DFT results

Li2MgGeO4 (C2/m); PBEsol+D3(BJ); enthalpy of formation -2.28 eV atom⁻¹
beta-Si3N4 (P63/m), +2.4% uniaxial strain along [1-100]; HSE06@PBE; computed electronic band gap 5.88 eV; vs expt.: unstrained Si3N4 (amorphous): band gap = 5.0 eV (approximate value)
β-Ta (P42/mnm), -1% equibiaxial strain in (001); GGA-PBE; atomic volume 18.5 Å^3/atom; vs expt.: unstrained Ta (P-421m): volume = 18.41 Å³/atom (diffraction)
2H-SiC (P63mc), starting from the wurtzite structure; Tersoff (force field); atomic volume 10.4 Å^3/atom; vs expt.: volume = 10.34 Å³/atom (diffraction)
cobalt iridium nickel arsenide Co2IrNiAs2 (P-62m); PET-OMat-S (machine-learned potential); C11 225.8 GPa; C12 219.2 GPa; C13 145.6 GPa; C33 174.9 GPa; C44 -13.58 GPa
GdScO3 (Pnma), -0.8% uniaxial strain along [010]; rigid-ion Morse (force field); elastic strain energy 0.524 meV atom⁻¹; stress along the uniaxial loading direction (positive for tension) -1.680 GPa
Pb5Si2C3 (Cm); DFT-LDA (remark: doubtful); N(E) within ~0.2 eV of EF 0.355 states/eV per atom
Ga2YBN4 (Pm); SevenNet-l3i5 (machine-learned potential); enthalpy of formation -0.54 eV atom⁻¹
GeTi2O4 (Fd-3m); SevenNet-l3i5 (machine-learned potential); frequency of the lowest Γ-point optical mode (negative values denote imaginary frequencies) -239.6 cm⁻¹
AgTaO3 (R-3c); DFT-LDA; atomic volume 11.6 Å^3/atom; vs expt.: AgTaO3 (R3c): volume = 12.10 Å³/atom (diffraction)
indium phosphide InP, shear strain of +1.2% between the [110] and [001] directions; GGA-PBE; elastic strain energy 0.497 meV atom⁻¹; shearing stress (τ) 0.500 GPa
barium strontium tin selenide BaSrSn2Se6 (Imm2); MACE-MPA-0 (machine-learned potential); atomic volume 29.7 Å^3/atom